When Bi1 P2 S7 Tl2 in C2/c is calculated with revPBE (remark: it relaxed far from the starting structure), the length of lattice vector a is 24.291 Å, the lattice parameter b is 6.993 Å, the c is 20.379 Å and the lattice angle β is 118.76 degrees.
When hashemite (BaCrO4) is calculated with r²SCAN0, the length of lattice vector a is 9.052 Å, the lattice parameter b is 5.518 Å and the c is 7.304 Å. Measurements on it find a = 9.117, b = 5.526, c = 7.335 Å (powder X-ray diffraction at ambient conditions, on the paper's own axes).
We ran PBE on Br1 Cd1 Hg1 S1 in Cmmm and found that its length of lattice vector a is 9.811 Å, its lattice parameter b is 17.677 Å and its c is 5.442 Å.
We ran r2SCAN on Na2Ti3O7 in P21/m and found that its length of lattice vector a is 8.551 Å, its lattice parameter b is 3.784 Å, its c is 9.137 Å and its lattice angle β is 101.72 degrees.
When Cl2 Nb1 S2 in C2/m is calculated with optB86b-vdW, the length of lattice vector a is 6.246 Å, the lattice parameter b is 11.107 Å, the c is 6.662 Å and the lattice angle β is 110.98 degrees. In the lab, it shows a = 6.278, b = 11.091, c = 6.693 Å (crystal structure determination, on the paper's own axes).
When orthorhombic Ag8SnSe6 is calculated with B3LYP (remark: it relaxed far from the starting structure), the length of lattice vector a is 8.087 Å, the lattice parameter b is 8.166 Å and the c is 11.895 Å. In experiments on it, a = 11.07 Å (β', 298 K, on the paper's own axes).
We ran optB86b-vdW on orthorhombic perovskite LaScO3 and found that its length of lattice vector a is 5.790 Å, its lattice parameter b is 8.078 Å and its c is 5.669 Å. Experiment gives LaScO3 (Pnma) a = 5.791, b = 8.095, c = 5.68 Å (diffraction, on the paper's own axes).
We ran HSE06+D3 on α-FeP4 in P21/c and found that its length of lattice vector a is 4.550 Å, its lattice parameter b is 13.408 Å, its c is 6.881 Å and its lattice angle β is 101.51 degrees.
When long-period superstructure epsilon-Cu3Sn is calculated with vdW-DF-cx, the length of lattice vector a is 5.487 Å, the lattice parameter b is 47.863 Å and the c is 4.266 Å. In the lab, it shows a = 5.521, b = 47.781, c = 4.334 Å (293 K, diffraction, on the paper's own axes).
When TiOBr in Pmmn is calculated with optB88-vdW, the length of lattice vector a is 3.377 Å, the lattice parameter b is 4.031 Å and the c is 7.993 Å. In the lab, TiOBr (Pmmn) shows a = 3.485 Å (short in-plane axis, on the paper's own axes).
When In1 Na1 O6 Te2 in Pbca is calculated with PBE+D3, the length of lattice vector a is 8.192 Å, the lattice parameter b is 13.693 Å and the c is 10.760 Å. In experiments on In1 Na1 O6 Te2 (Pbca), a = 8.265, b = 13.568, c = 10.673 Å (298 K, diffraction, on the paper's own axes).
We ran optB86b-vdW on B6 Si1 in Pm-3m and found that its length of lattice vector a is 4.134 Å. As measured, B6 Si1 (Pm-3m) has a = 4.13 Å (diffraction).
We ran revPBE on CaC2-type CeC2 and found that its length of lattice vector a is 3.800 Å and its c is 6.341 Å. In the lab, CeC2 (I4/mmm) shows a = 3.878, c = 6.488 Å (diffraction).
When orthorhombic CoP is calculated with rVV10, the length of lattice vector a is 5.111 Å, the lattice parameter b is 3.305 Å and the c is 5.596 Å. Experimentally, it has a = 5.08, b = 3.28, c = 5.59 Å (powder X-ray diffraction, on the paper's own axes).
We ran r²SCAN+rVV10 on tetradymite-type Sb2Te2Se and found that its length of lattice vector a is 4.199 Å and its c is 30.499 Å. When it is measured, a = 4.188, c = 29.937 Å (302 K, diffraction).
We ran PBE+D3 on Ba3Ta2Se9 in P21/c and found that its length of lattice vector a is 7.293 Å, its lattice parameter b is 12.309 Å, its c is 17.496 Å and its lattice angle β is 97.41 degrees. In the lab, Ba3Ta2Se9 (P21/c) shows a = 7.358, b = 12.374, c = 17.593 Å (monoclinic Ba3TM2Se9 type, 273 K, single-crystal XRD, on the paper's own axes).